{"formula": "Ni4PdW", "sg": "F-43m", "xc": "HSE06", "volume per atom [Å^3/atom]": 12}
{"formula": "two-layer pseudowollastonite (calcium metasilicate)", "case": "-1% biaxial strain in the (001) plane", "xc": "MACE-MPA-0 (machine-learned potential)", "volume per atom [Å^3/atom]": 14, "lab value": "unstrained CaSiO3 (C2/c): volume 13.27 Å³/atom (diffraction)"}
{"formula": "Al2Co", "sg": "Fm-3m", "xc": "PBEsol", "volume per atom [Å^3/atom]": 15}
{"formula": "InSc2Y2N5", "sg": "Immm", "xc": "r2SCAN", "volume per atom [Å^3/atom]": 13}
{"formula": "Cu3NiZr4", "sg": "P4/mmm", "xc": "PET-OMat-S (machine-learned potential)", "volume per atom [Å^3/atom]": 17}
{"formula": "MgRbH2F", "sg": "P4/mmm", "xc": "r2SCAN-L", "volume per atom [Å^3/atom]": 13}
{"formula": "Ag3CuTi2", "sg": "P-6m2", "case": "-0.75% biaxial strain in the (11-20) plane", "xc": "vdW-DF-cx", "volume per atom [Å^3/atom]": 16}
{"formula": "RuNi2Ge3", "sg": "P4/mmm", "xc": "r2SCAN", "volume per atom [Å^3/atom]": 13}
{"formula": "SnP2", "sg": "Pa-3", "xc": "r2SCAN", "volume per atom [Å^3/atom]": 21}
{"formula": "AlB4N3P2", "sg": "Imm2", "xc": "PBEsol", "volume per atom [Å^3/atom]": 9}
{"formula": "Bi2STeI2", "sg": "P3m1", "xc": "rVV10", "volume per atom [Å^3/atom]": 36}
{"formula": "3C-silver", "case": "+1.5% biaxial strain in the (110) plane", "xc": "SCC-DFTB (tight binding)", "volume per atom [Å^3/atom]": 19, "lab value": "unstrained Ag (Fm-3m): volume 16.87 Å³/atom (diffraction)"}
{"formula": "TaGe2", "sg": "P6222", "case": "at 5 GPa", "xc": "HSE12s", "volume per atom [Å^3/atom]": 15, "lab value": "TaGe2 (P6222) at ambient pressure: volume 15.79 Å³/atom (diffraction)"}
{"formula": "Ta2CSi", "sg": "Pmc21", "xc": "PET-MAD-S 1.6 (machine-learned potential)", "volume per atom [Å^3/atom]": 14}
{"formula": "GaIn3S4Te2", "sg": "Cm", "xc": "HSE06", "volume per atom [Å^3/atom]": 30}
{"formula": "IrPtCu2", "sg": "P4mm", "xc": "LDA", "volume per atom [Å^3/atom]": 13}
{"formula": "stannite HgCu2SiTe4", "case": "+1.6% uniaxial strain along [100]", "xc": "r2SCAN", "volume per atom [Å^3/atom]": 28}
{"formula": "indium nitride (InN)", "sg": "F-43m", "case": "+0.8% biaxial strain in the (001) plane", "xc": "PBEsol", "volume per atom [Å^3/atom]": 15, "lab value": "unstrained InN (P63mc): volume 15.39 Å³/atom (diffraction)"}
{"formula": "SnC2N2Se2", "sg": "P-1", "xc": "rVV10", "volume per atom [Å^3/atom]": 21}
{"formula": "Cu2AuNi", "sg": "R3m", "xc": "PET-OMat-S (machine-learned potential)", "volume per atom [Å^3/atom]": 13}
{"formula": "Sc3C2", "sg": "P-3m1", "case": "at 5 GPa", "xc": "r2SCAN", "volume per atom [Å^3/atom]": 16}
{"formula": "NbScCa2O6", "sg": "R-3", "xc": "SevenNet-l3i5 (machine-learned potential)", "volume per atom [Å^3/atom]": 13}
{"formula": "CuZrTi4", "sg": "P4/mmm", "xc": "r2SCAN+SOC", "volume per atom [Å^3/atom]": 17}
{"formula": "GeSiC", "sg": "P3m1", "case": "-3% uniaxial strain along [0001]", "xc": "MACE-MPA-0 (machine-learned potential)", "volume per atom [Å^3/atom]": 14}
{"formula": "Sr4SbPBr2", "sg": "I-4m2", "case": "at 4 GPa", "xc": "mBEEF", "volume per atom [Å^3/atom]": 31}
{"formula": "selenium (Se)", "sg": "C2221", "xc": "r2SCAN+D3(BJ)", "volume per atom [Å^3/atom]": 29, "lab value": "Se (P21/c): volume 29.81 Å³/atom (299 K, diffraction)"}
{"formula": "Al2TaF8", "sg": "C2/m", "xc": "rVV10", "volume per atom [Å^3/atom]": 16}
{"formula": "ordered AlAs0.75Sb0.25", "sg": "Pmm2", "xc": "r2SCAN+rVV10", "volume per atom [Å^3/atom]": 24}
{"formula": "ordered Ba0.5Sr0.5O2", "sg": "Pmmm", "case": "1 + 1 superlattice", "xc": "MACE-MPA-0 (machine-learned potential)", "volume per atom [Å^3/atom]": 17}
{"formula": "CaMgTl2BrCl5", "sg": "P1", "case": "at 2 GPa", "xc": "r2SCAN", "volume per atom [Å^3/atom]": 26}
{"formula": "In3BN4", "sg": "P-43m", "case": "at 6 GPa", "xc": "PBEsol", "volume per atom [Å^3/atom]": 12}
{"formula": "ordered BaTe0.25S0.75", "sg": "Pm-3m", "xc": "r2SCAN", "volume per atom [Å^3/atom]": 36}